Calculated properties

Calculations on the hafnium oxide HfO2 in P3_221 with DFT-r2SCAN yield an average volume per atom of 24.3 Å³/atom. When HfO2 (P21/c) is measured, the volume is 11.53 Å³/atom (diffraction).

Calculations on Hf3TiAl2C2 in P-3m1 (+1.5% biaxial strain in the (0001) plane) with DFT-r2SCAN yield an average volume per atom of 16.2 Å³/atom.

With PBE+D3(BJ), we obtain for AlB3N2P2 in P3m1 (+2.4% biaxial strain in the (0001) plane) an average volume per atom of 11.1 Å³/atom.

Calculations on intermetallic FeNi3 in Pmmm with DFT-PBEsol yield a net spin moment of 1.09 Bohr magnetons per atom. Experiment gives Fe0.25Ni0.75 (Pm-3m) a saturation moment per atom of 1.22 μB (single crystal, 300 K, atomically ordered, volume magnetization).

Calculations on HfTi3N4 in C2/m (+4.5% biaxial strain in the (001) plane) with DFT-r2SCAN yield an average volume per atom of 10.7 Å³/atom.

Calculations on the tungsten titanium vanadium oxide WTi2VO8 in C2/m (under biaxial strain of +0.5% in the (010) plane) with PET-OMat-S (machine-learned potential) yield an average volume per atom of 11.2 Å³/atom.

With DFT (LDA), we obtain for an atomically thin sheet of BiAs5Se2Te7 (in the unit cell of BiSb5Se2Te7) an ionization energy of 5.50 eV.

Calculations on LaKO2 in P63/mmc with SevenNet-0 (machine-learned potential) yield a frequency of the lowest Γ-point optical mode (negative values denote imaginary frequencies) of 30.28 cm-1.

With CHGNet 0.3.0 (machine-learned potential), we obtain for Mg2SSe in P-4m2 an average volume per atom of 25.1 Å³/atom.

With MACE-MPA-0 (machine-learned potential), we obtain for the lead zirconium tin sulfide Pb2ZrSnS6 in Cm (remark: doubtful: it relaxed to a cell whose proportions differ from the given one's by over 8%) an average volume per atom of 28.2 Å³/atom.

Calculations on TlI in Cmcm with DFT-r2SCAN yield an average volume per atom of 40.2 Å³/atom. When it is measured, the volume is 38.86 Å³/atom (diffraction).

With DFT-r2SCAN, we obtain for Li2HgSiTe4 in I-42m an average volume per atom of 30.6 Å³/atom.

Calculations on GdNd3Fe3Si8 in Pmm2 with PBE+U yield an average volume per atom of 18.1 Å³/atom.

Calculations on an atomically thin sheet of nickel iodide NiI2 with DFT-r2SCAN yield a net spin moment of 0.67 Bohr magnetons per atom.

Calculations on the tin cadmium sulfide SnCdS2 in P4/mmm with DFT-PBEsol yield a frequency of the lowest Γ-point optical mode (negative values denote imaginary frequencies) of 51.11 cm-1.

Calculations on the cadmium manganese telluride CdMnTe2 in R-3m with DFT-PBE yield a ΔE_f of -0.18 eV/atom.

With DFT-PBEsol, we obtain for PdPtGeSi in Pm (-1% biaxial strain in the (001) plane) a density of states N(E) averaged over approximately E_F ± 0.2 eV of 0.245 states/eV per atom, an E_strain of 2.427 meV/atom and an average in-plane stress (tensile positive) of -2.441 GPa.

Calculations on MnNi2SnS6 in Cm (+1.5% biaxial strain in the (001) plane) with DFT (LDA) yield a density of states N(E) averaged over approximately E_F ± 0.2 eV of 0.551 states/eV per atom.

With LDA (VWN), we obtain for B2 MgLu in Pm-3m a density of states N(E) averaged over approximately E_F ± 0.2 eV of 1.165 states/eV per atom and an avg. Fermi velocity v_F of 3.646 10⁵ m/s.

With DFT (LDA), we obtain for Mo2Cu in P-3m1 a density of states N(E) averaged over approximately E_F ± 0.4 eV of 0.918 states/eV per atom.

With DFT (LDA), we obtain for GeSi2N4 in P21/m (+2% biaxial strain in the (001) plane, other dimensions held) a theoretical lowest direct bandgap of 3.247 eV.

With DFT-PBEsol, we obtain for HgCd4S5 in R3m a hole conductivity effective mass (directional harmonic mean) of 0.222 m₀, a G_VRH of 17.11 GPa, a VRH Young's modulus of 46.97 GPa, a single-crystal elastic constant C11 of 86.27 GPa and a single-crystal elastic constant C12 of 53.29 GPa.

With PBE+D3(BJ), we obtain for In4Ga4SSe7 in P3m1 (under biaxial strain of +1.5% in the (0001) plane) an average volume per atom of 27.0 Å³/atom.

With DFT-PBEsol, we obtain for Fe3Co2Pd in Cmmm (on the lattice of Fe3Co2Ni) a net spin moment of 2.01 Bohr magnetons per atom.